Computed values

[BEEF-vdW] TaW5Mo4 (space group P4/mmm), (110) surface, 6.7 Å film: work function Φ = 4.95 eV
[evGW0@r²SCAN] trigonal RbSe (space group P31m), substitutional potassium impurity at the rubidium site (site 1 of 2), 1 of 18 replaced: calculated largest energy gap near the Fermi level = 3.166 eV, calculated ε(lowest unoccupied) − ε(highest occupied) = 3.166 eV
[HSEsol+SOC] VAu (space group P21/m), (010) surface, 4.1 Å film (remark: doubtful: it includes the strain energy of another functional's geometry): surface energy per unit area = 1.74 J m-2
[r2SCAN] post-perovskite MgGeO3 (space group Cmcm), Ir substituting for Mg, 1 in 6: total spin magnetic moment of the cell = 1 μ_B, maximum atom-resolved spin moment = 0.740 μ_B
[r²SCAN+rVV10+SOC] tetragonal CuYSi (space group P4/nmm), substitutional indium impurity at the silicon site, 1 of 8 replaced: average DOS within approximately ±0.4 eV of the Fermi level = 0.378 states/eV per atom
[WC] rhombohedral InGaZnO4 (IGZO) (space group R3m), substitutional hafnium impurity at the zinc site, 1 of 4 replaced: calculated largest energy gap near the Fermi level = 1.234 eV, calculated ε(lowest unoccupied) − ε(highest occupied) = 0.000 eV [measured: undoped InGaZnO4 (R-3m): band gap = 3.27 eV (powder, optical gap)]
[HISS+SOC] BaTlAs (space group P3m1), (11-20) surface, 9.2 Å film: calculated band-gap energy = 1.06 eV
[HSE06] orthorhombic ZnPd5Pt4(110) slab (space group Pmmm), film thickness 9.0 Å: average DOS within approximately ±0.2 eV of the Fermi level = 0.814 states/eV per atom
[HSE06] hexagonal Cu3Zr(0001) slab (space group P63/mmc), film thickness 8.4 Å: calculated band-gap energy = 0.00 eV
[r²SCAN+SOC] TiRuIrSn (space group I-4m2), Bi substituting for Sn, 1 in 8 (remark: doubtful: it includes the strain energy of another functional's geometry): energy of substitution = 1.96 eV
[EV93] ScIn2Ga3N6 (space group P3m1), C substituting for N (next to 3 Ga and 1 Sc), 1 in 24: total spin magnetic moment of the cell = 0.984 μ_B, maximum atom-resolved spin moment = 0.328 μ_B
[HSE06+D3] WMoS3Se (space group Pmc21), sheet, 2 layers (remark: doubtful): electron affinity = 4.34 eV
[r²SCAN+D3(BJ)] GaAlAsSb (space group Cm), (010) surface, 8.0 Å film: surface energy per unit area = 0.62 J m-2
[HSE06] rhombohedral Zn2Au4LaMg(10-10) slab (space group R-3m), film thickness 5.1 Å (remark: doubtful: it includes the strain energy of another functional's geometry): surface energy per unit area = 0.88 J m-2
[HSE06] ScCr2W3 (space group Cm): average DOS within approximately ±0.4 eV of the Fermi level = 0.533 states/eV per atom, mixing energy relative to ScCr5 and ScW5 in the C2/m structure = -48.11 meV/atom
[r2SCAN] orthorhombic Co2Fe4Mn (space group Fmm2): length of lattice vector a = 2.820 angstrom, b = 4.011 angstrom, lattice parameter c = 28.05 angstrom
[r²SCAN+SOC] orthorhombic Al4Ga2La (space group Cmmm): ΔHf = -0.32 eV atom⁻¹
[PET-OMat-S (machine-learned potential)] orthorhombic W5Nb2Mo (space group Cmcm): arithmetic mean of the Voigt and Reuss shear moduli = 101.5 GPa, VRH Young's modulus = 269.2 GPa, highest Gamma-point phonon wavenumber of the calculated cell = 269.0 cm-1, ν_VRH = 0.326, speed of sound (longitudinal, polycrystalline) = 5.114 km s⁻¹, polycrystalline transverse sound velocity = 2.598 km s⁻¹
[PBEsol] tetragonal Au8Ni(001) slab (space group I4/mmm), film thickness 8.0 Å: work function Φ = 5.15 eV
[PBEsol] SrYO4 (space group C2/m): ΔHf = -2.41 eV atom⁻¹
[r2SCAN] orthorhombic Al3PAs2 (space group Imm2): calculated band-gap energy = 1.78 eV
[r²SCAN+rVV10] monoclinic Pt3CoFe4 (space group C2/m), substitutional palladium impurity at the platinum site (next to 4 Co and 8 Fe), 1 of 12 replaced (remark: doubtful: the cells may differ in a second way, such as a distortion that only some of them made, so their differences needn't come from the stated change): average DOS within approximately ±0.4 eV of the Fermi level = 0.588 states/eV per atom, spin polarization ratio near the Fermi energy = -57.84 %, total spin magnetic moment of the cell = 61.24 μ_B, maximum atom-resolved spin moment = 3.272 μ_B
[rev-vdW-DF2] hexagonal Mg2Si (magnesium silicide) (space group P-62m) (remark: doubtful: it includes the strain energy of another functional's geometry): ΔHf = -0.12 eV atom⁻¹ [measured: Mg2Si (Fm-3m): formation enthalpy = -67 kJ/mol, or -0.23 eV/atom]
[PBEsol] orthorhombic CaBaO2 (space group Pnma): ΔHf = -2.77 eV atom⁻¹
[r²SCAN+SOC] monoclinic Mo8W2Ta(110) slab (space group C2/m), film thickness 4.1 Å: work function Φ = 4.10 eV
[HISS] orthorhombic PtScMg (space group Pnma), neutral platinum-site vacancy, supercell size: 24 atoms: average DOS within approximately ±0.4 eV of the Fermi level = 0.484 states/eV per atom
[HSE06] RuInO4 (space group P2/c), (001) surface, 7.8 Å film (remark: not the ground state): E_vac − E_VBM = 6.66 eV
[r2SCAN] CaNiO3 (space group R-3c), (11-20) surface, 8.0 Å film: average DOS within approximately ±0.2 eV of the Fermi level = 0.490 states/eV per atom
[rVV10] monoclinic VTeSe4 (space group C2/m) (remark: without LO-TO splitting): highest optical phonon frequency at Γ = 237 cm-1
[HSE06] monoclinic Ge6Si5C3 (space group Cm): average DOS within approximately ±0.4 eV of the Fermi level = 0.023 states/eV per atom
[r2SCAN] orthorhombic Ca3SiO (space group Imma), substitutional tantalum impurity at the calcium site (10-fold site), 1 of 18 replaced: total spin magnetic moment of the cell = 2.937 μ_B
[PBEsol] tetragonal BiHfMg (space group I4/mmm): ΔHf = -0.25 eV atom⁻¹